First-principles data

According to HSE06, Cd2Zn5S7 in R3m has a calculated largest eigenvalue gap in the neighborhood of the Fermi level of 2.582 eV and a calculated E_LUMO − E_HOMO of 2.582 eV.

At the BLYP+D3 level, a Bi-on-Sb substitution (Bi(Sb)) in Ba2LaSbO6 in C2/m (substitution level 1/4) shows a calculated largest eigenvalue gap in the neighborhood of the Fermi level of 2.420 eV and a calculated E_LUMO − E_HOMO of 2.420 eV.

At the r2SCAN0 level, a neutral Se vacancy (site 2 of 3) in Ga4Se3Te3 in Cm (30-atom cell) shows a calculated largest eigenvalue gap in the neighborhood of the Fermi level of 2.441 eV and a calculated E_LUMO − E_HOMO of 2.441 eV.

At the HSE06 level, Hg3Zn3S4Se2 in Pmm2 shows a calculated largest eigenvalue gap in the neighborhood of the Fermi level of 0.949 eV and a calculated E_LUMO − E_HOMO of 0.949 eV.

At the HSE06 level, a Bi-on-Sn substitution (Bi(Sn)) (next to 2 S and 4 Se) in Pb3Sn2S4Se in I4mm (substitution level 1/10) (remark: doubtful: the k-points may have missed a band edge, or a crossing of bands) shows a calculated largest eigenvalue gap in the neighborhood of the Fermi level of 0.344 eV.

At the r2SCAN level, In2GaAl2As5 in I-4m2 shows a calculated largest eigenvalue gap in the neighborhood of the Fermi level of 0.995 eV and a calculated E_LUMO − E_HOMO of 0.995 eV.

According to HSEsol, a nanosheet of YI3 has a calculated largest eigenvalue gap in the neighborhood of the Fermi level of 4.080 eV and a calculated E_LUMO − E_HOMO of 4.080 eV.

At the PBEsol level, an As-on-N substitution (As(N)) (site 4 of 4) in Ga5Al2N7 in Imm2 (2.86% As-doped) shows a calculated largest eigenvalue gap in the neighborhood of the Fermi level of 1.580 eV and a calculated E_LUMO − E_HOMO of 1.580 eV.

At the HSE06 level, a nanosheet of Bi2SbGaTe6 (remark: doubtful: the cells may differ in a second way, such as a distortion that only some of them made, so their differences needn't come from the stated change) shows a calculated largest eigenvalue gap in the neighborhood of the Fermi level of 0.646 eV.

According to GAM, SnZrGe2O7 in C2 has a calculated largest eigenvalue gap in the neighborhood of the Fermi level of 3.022 eV and a calculated E_LUMO − E_HOMO of 3.022 eV.

At the PBEsol level, Bi6TeO12 in R-3 shows a calculated largest eigenvalue gap in the neighborhood of the Fermi level of 2.117 eV and a calculated E_LUMO − E_HOMO of 2.117 eV.

According to r2SCAN, FrLiMgTe2 in I-4m2 has a calculated largest eigenvalue gap in the neighborhood of the Fermi level of 2.913 eV and a calculated E_LUMO − E_HOMO of 2.913 eV.

At the MS0 level, BaAu2SiS3Se in P1 shows a calculated largest eigenvalue gap in the neighborhood of the Fermi level of 1.260 eV and a calculated E_LUMO − E_HOMO of 1.260 eV.

According to HSE06, N substituting for O (site 1 of 6) in TaNbO5 in C2 (1 in 30) has a calculated largest eigenvalue gap in the neighborhood of the Fermi level of 2.839 eV, a calculated E_LUMO − E_HOMO of 2.839 eV, a total magnetic moment per cell of 1 Bohr magnetons and a highest spin moment of any atom of 0.712 Bohr magnetons.

At the PBE0 level, a neutral Cl self-interstitial (Cl(i)) in CsCu2Cl2I in P2_1/m (24-atom supercell) shows a calculated largest eigenvalue gap in the neighborhood of the Fermi level of 2.616 eV, a calculated E_LUMO − E_HOMO of 1.018 eV, a total magnetic moment per cell of 1 Bohr magnetons and a highest spin moment of any atom of 0.345 Bohr magnetons.

At the r2SCAN+D3(BJ) level, USeO5 in P2_1/m shows a calculated largest eigenvalue gap in the neighborhood of the Fermi level of 2.349 eV and a calculated E_LUMO − E_HOMO of 2.349 eV.

At the HSE06+D3(BJ) level, a Cd-on-Sc substitution (Cd(Sc)) (site 2 of 2) in Sc2BiSbTe6 in P1 (substitution level 1/6) shows a calculated largest eigenvalue gap in the neighborhood of the Fermi level of 1.089 eV and a calculated E_LUMO − E_HOMO of 0.000 eV.

At the r2SCAN+D4 level, GaAl4P2Sb3 in Imm2 shows a calculated largest eigenvalue gap in the neighborhood of the Fermi level of 1.069 eV and a calculated E_LUMO − E_HOMO of 1.069 eV.

According to r2SCAN, a Se-on-S substitution (Se(S)) (next to 2 Mg and 2 Zn) in MgZn3S4 in Pmm2 (substitution level 1/16) has a calculated largest eigenvalue gap in the neighborhood of the Fermi level of 2.909 eV and a calculated E_LUMO − E_HOMO of 2.909 eV. When Zn0.75Mg0.25S (alloy, P63mc) is measured, the band gap is 3.95 eV (film, 300 K, optical transmission).

According to rSCAN, In7AlP7As in Pm has a calculated largest eigenvalue gap in the neighborhood of the Fermi level of 1.027 eV and a calculated E_LUMO − E_HOMO of 1.027 eV.

According to HSE06, a neutral Te interstitial in BaTe in Pm-3m (32-atom cell) has a calculated largest eigenvalue gap in the neighborhood of the Fermi level of 1.065 eV and a calculated E_LUMO − E_HOMO of 1.065 eV.

According to mBEEF, a Pb-on-B substitution (Pb(B)) in CuBC4N4 in P-43m (substitution level 1/4) has a calculated largest eigenvalue gap in the neighborhood of the Fermi level of 2.765 eV and a calculated E_LUMO − E_HOMO of 0.000 eV.

According to PBEsol, a Cd-on-Ga substitution (Cd(Ga)) (site 5 of 6) in Ga6AlP5As2 in P1 (substitution level 1/12) has a calculated largest eigenvalue gap in the neighborhood of the Fermi level of 1.232 eV and a calculated E_LUMO − E_HOMO of 0.000 eV.

At the HSE06 level, a neutral Se vacancy in Cd4S3Se in Pm (32-atom cell) shows a calculated largest eigenvalue gap in the neighborhood of the Fermi level of 2.173 eV and a calculated E_LUMO − E_HOMO of 2.173 eV.